First-principles data

formula & space group & system & expt. & functional & result \\
\hline
Zr$_{2}$Si & I4/mcm, No. 140 & (1 0 1) face, 10.3 Å film & - & RPBE & electron work function 3.17 eV \\
V$_{2}$Mn & P-3m1, No. 164 & - & - & LDA & near-Fermi-level density of states (DOS, window half-width ≈ 0.2 eV) 0.751 states/eV per atom; Fermi-surface average of v$_{F}$ 4.081 10⁵ m/s \\
rock-salt SnSe & Fm-3m, No. 225 & - & SnSe (alpha-SnSe, GeS type, orthorhombic Pnma): bulk modulus 31.1 GPa (synchrotron powder XRD in DAC) & PET-MAD-S 1.6 (machine-learned potential) & compression modulus 50 GPa \\
MgCd$_{3}$O$_{4}$ & Cm, No. 8 & (0 1 0) face, 8.9 Å film & - & PBE & computed energy gap 0.98 eV \\
MgTa$_{2}$O$_{6}$ & P4$_{2}$/mnm, No. 136 & (0 0 1) face, 9.2 Å film & - & PBE & VBM depth below vacuum 7.41 eV \\
Ta2O5 & Cmmm & (010) surface, 6.6 Å film & - & AM05 & E$_{surf}$ 0.75 J/m² \\
AlInN$_{2}$ & Cm, No. 8 & C atom occupying a N lattice site ($\mathrm{C_{N}}$) (site 3 of 4), 1 in 16 & Al0.5In0.5N (alloy, wurtzite, P63mc): optical gap 2.56 eV (film, sputtered on sapphire, degenerate n-type 10^20-10^21 cm-3, Burstein-Moss shifted) & r2SCAN+D3(BJ) & computed largest energy gap near the Fermi level 1.027 eV; computed occupied-unoccupied gap 0.000 eV \\
TaWO$_{4}$ & P-42$_{1}$m, No. 113 & - & - & r²SCAN & volume per atom 11.5 A^3/atom \\